{"formula": "Ba2NbN3(001) surface", "sg": "C2/c", "case": "6.6 Å film", "xc": "DFT-HSE06", "theoretical minimum direct band gap [eV]": 2.592}
{"formula": "ordered Mg0.5Zn0.5O(100) surface", "sg": "Pna2_1", "case": "14.1 Å film", "experimental value": "Mg0.5Zn0.5O (alloy, P63mc): band gap 4.5 eV (film)", "xc": "BEEF-vdW", "theoretical minimum direct band gap [eV]": 2.048}
{"formula": "InPbClI2", "sg": "Cmcm", "xc": "DFT-HSE06", "theoretical minimum direct band gap [eV]": 2.802}
{"formula": "Pb4SSe3", "sg": "P21/m", "case": "(100) surface, 8.6 Å film", "xc": "DFT-HSE06", "theoretical minimum direct band gap [eV]": 1.791}